Calculated properties

Compound, Space group, Case, Theory, Remark, Result, experiment
ordered W0.25Mo0.75S0.5Se1.5, Pm, "neutral V_Se defect (site 1 of 6), 24-atom host supercell", HISS+SOC, -, calculated widest gap near the Fermi level 0.655 eV; calculated gap between filled and empty levels 0.655 eV, -
majindeite (Mg2Mo3O8), -, "Be_Mg defect (4-fold site), sublattice concentration 1/4", DD-RSH-CAM+SOC, doubtful: this method may have relaxed the cell to another structure than the given one, calculated widest gap near the Fermi level 2.299 eV; calculated gap between filled and empty levels 2.299 eV, -
BiTaO4, Pnc2, "Sb_Bi defect, sublattice concentration 1/4", HISS, -, calculated widest gap near the Fermi level 4.507 eV; calculated gap between filled and empty levels 4.507 eV, undoped BiTaO4 (phase not stated): band gap 2.7 eV
NaInGe2O6 pyroxene, -, "neutral V_O defect (2-fold site), 40-atom host supercell", HISS, -, calculated widest gap near the Fermi level 4.829 eV; calculated gap between filled and empty levels 4.829 eV, -
CoC6N6H8O2, C2/m, "neutral V_N defect (next to 1 C), 46-atom host supercell", HSEsol, -, calculated widest gap near the Fermi level 3.497 eV; calculated gap between filled and empty levels 3.497 eV; net spin moment of the cell 5 μB; largest spin moment on one atom 2.706 μB, -
ordered Hf2.5Zr0.5N2O3, Cm, -, B3LYP, -, calculated widest gap near the Fermi level 4.628 eV; calculated gap between filled and empty levels 4.628 eV, -
BeCd4Te5, I-4, "Zn_Cd defect, sublattice concentration 1/12", HSE06 hybrid DFT, -, calculated widest gap near the Fermi level 1.957 eV; calculated gap between filled and empty levels 1.957 eV, -
AgBC4N4, P-43m, -, r2SCANh, -, calculated widest gap near the Fermi level 5.611 eV; calculated gap between filled and empty levels 5.611 eV, -
Cs2SeS2, Cmc21, -, AM05, -, calculated widest gap near the Fermi level 1.193 eV; calculated gap between filled and empty levels 1.193 eV, -
RhIrB2O6, R-3, -, HSE06 hybrid DFT, -, calculated widest gap near the Fermi level 3.004 eV; calculated gap between filled and empty levels 3.004 eV, -
Li6UO6, R-3m, "Cl_O defect, sublattice concentration 1/24", HSE06 hybrid DFT, doubtful, calculated widest gap near the Fermi level 1.927 eV, -
In6P3As2Sb, P1, -, HSE06 hybrid DFT, -, calculated widest gap near the Fermi level 0.654 eV; calculated gap between filled and empty levels 0.654 eV, -
HfSn2Se6, -, "Sc_Hf defect in a sheet, sublattice concentration 1/4", HSE06 hybrid DFT, -, calculated widest gap near the Fermi level 1.050 eV; calculated gap between filled and empty levels 0.000 eV, -
MgTl2Cl4, C2/m, -, RS-DDH, -, calculated widest gap near the Fermi level 5.189 eV; calculated gap between filled and empty levels 5.189 eV, -
In2Ga5Sb7, P1, "Te_Sb defect (site 5 of 7), sublattice concentration 1/14", HSE06 hybrid DFT, -, calculated widest gap near the Fermi level 0.334 eV; calculated gap between filled and empty levels 0.000 eV, -
InGaAl2S6, C2/c, -, HSE06 hybrid DFT, -, calculated widest gap near the Fermi level 2.432 eV; calculated gap between filled and empty levels 2.432 eV, -
HfSiC2, P63mc, "Al_Si defect (site 1 of 2), 8.33% Al doping", DD-r2SCANH, "doubtful: differences from other cells or methods may come from unequal k-meshes, smearings or other settings", calculated widest gap near the Fermi level 1.039 eV, -
ordered Sc0.625In0.25Al0.125N, P2/m, "neutral H_i defect, 32-atom host supercell", DFT (PBEsol), -, calculated widest gap near the Fermi level 1.220 eV; calculated gap between filled and empty levels 0.000 eV, -
cubic CsCdCl3, Pm-3m, "Sb substituting for Cd, 1 in 8", DFT-LDA, -, calculated widest gap near the Fermi level 2.097 eV; calculated gap between filled and empty levels 0.000 eV, undoped CsCdCl3 (P63/mmc): optical gap 4.75 eV (optical absorption)
LuScO2, R-3m, "S_O defect, 12.5% S doping", LC-ωPBE+SOC, doubtful, calculated widest gap near the Fermi level 4.699 eV; calculated gap between filled and empty levels 4.699 eV, -
ordered InTe0.375Se0.5S0.125, Pm, "Bi_Te defect (site 1 of 3), sublattice concentration 1/6", HSE06+D3(BJ), doubtful, calculated widest gap near the Fermi level 0.618 eV, -
Mg3Cd3S5Te, Cm, "neutral V_Mg defect (next to 4 S), 36-atom host supercell", DD-r2SCANH, -, calculated widest gap near the Fermi level 1.953 eV; largest spin moment on one atom 0.507 μB, -
BaSrTiSe4, P21/m, -, r2SCAN+D3(BJ), -, calculated widest gap near the Fermi level 2.062 eV; calculated gap between filled and empty levels 2.062 eV, -
Cu2ZnSnSe4, I-42m, -, r2SCAN+D3(BJ)-ATM, -, calculated widest gap near the Fermi level 0.312 eV; calculated gap between filled and empty levels 0.000 eV, "Cu2ZnSnSe4 (tetragonal, I-4): band gap 1.0 eV"